Computed values

silver(I) carbonate (Ag2CO3) in C2/m, 7.5 GPa by HSE06@PBE → calculated minimum direct band gap 1.933 eV
KYHf2O6 in Fm-3m by HSE06@PBE → calculated minimum direct band gap 4.454 eV
InGaAl2O6 in R3, -2.4% biaxial strain in the (10-10) plane by HSE06@PBE → calculated minimum direct band gap 5.281 eV
Ge2Si in I-4m2 by GW (G₀W₀@PBE) → calculated minimum direct band gap 0.974 eV
CsCu3S2 in P-3m1, -4.5% uniaxial strain along [1-100], other dimensions held by DFT-HSE06 → calculated minimum direct band gap 2.496 eV
CdMgTe2 in P3m1, -1.6% biaxial strain in the (0001) plane by DFT-PBEsol → calculated minimum direct band gap 1.305 eV
Ca3WO6 in R-3, at 16 GPa by AM05 → calculated minimum direct band gap 3.540 eV
cuprite-type argentous oxide, +0.8% isotropic strain within the (110) plane by DFT-HSE06 → calculated minimum direct band gap 1.200 eV [experiment: unstrained Ag2O (Pn-3m): band gap = 1.35 eV (approximate)]
HfGe2SiO8 in P3, +1.2% isotropic strain within the (0001) plane by HSE06@PBE → calculated minimum direct band gap 5.331 eV
ordered SnS1.25Se0.75 in R3m, uniaxial strain ∥ [1-100]: -1.5% by HSE06@PBE → calculated minimum direct band gap 1.298 eV [experiment: unstrained SnS1.25Se0.75 (alloy, P-3m1): optical gap = 1.71 eV (300 K, piezoreflectance)]
tetragonal LaOBiS2 by PBE+D3(BJ) → calculated minimum direct band gap 0.894 eV [experiment: band gap = 1.0 eV (tetragonal layered, CeOBiS2 type, powder, diffuse reflectance)]
lead(II) selenide (PbSe), two-dimensional crystal by HSE06@PBE → calculated minimum direct band gap 1.587 eV
Ga3AlAs4 in Pm, -1% biaxial strain in the (001) plane by HSE06@PBE → calculated minimum direct band gap 1.492 eV [experiment: Ga0.75Al0.25As (alloy, F-43m): band gap = 1.81 eV (film, 300 K, direct, reflectivity)]
cadmium metaarsenate (CdAs2O6) in P-31m by DFT-PBE → calculated minimum direct band gap 2.554 eV
ordered Ge0.75Si0.25 in P-4m2 by revPBE → calculated minimum direct band gap 0.455 eV
CsCu2I3 in Cmcm by PBEsol0 → calculated minimum direct band gap 3.752 eV
ordered Zr0.5Ti0.5O2 in Cmmm by GW (G₀W₀@PBEsol) → calculated minimum direct band gap 3.799 eV [experiment: Zr0.5Ti0.5O2 (alloy, Pbcn): band gap = 3.65 eV (diffuse reflectance at room temperature)]
Ge2OF5 in C2/m by DFT-HSE06 → calculated minimum direct band gap 5.251 eV
SrAl2HfO6 in Imm2 by DFT (LDA) → calculated minimum direct band gap 3.941 eV
MoS2, sheet, +1.6% biaxial strain in its plane by DFT-r2SCAN → calculated minimum direct band gap 1.583 eV
BiGaO3 in R-3c, on the lattice of InGaO3 by HSE06@PBE → calculated minimum direct band gap 3.803 eV
Cs3BiSbCl9 in P3m1 by DFT-PBEsol → calculated minimum direct band gap 2.781 eV
tetragonal barium peroxide in I4/mmm by HSE06@PBE → calculated minimum direct band gap 3.898 eV
zinc-blende ZnSe in F-43m, +1% biaxial strain in the (001) plane by GLLB-SC → calculated minimum direct band gap 2.249 eV [experiment: unstrained ZnSe (F-43m): band gap = 2.7 eV (bulk)]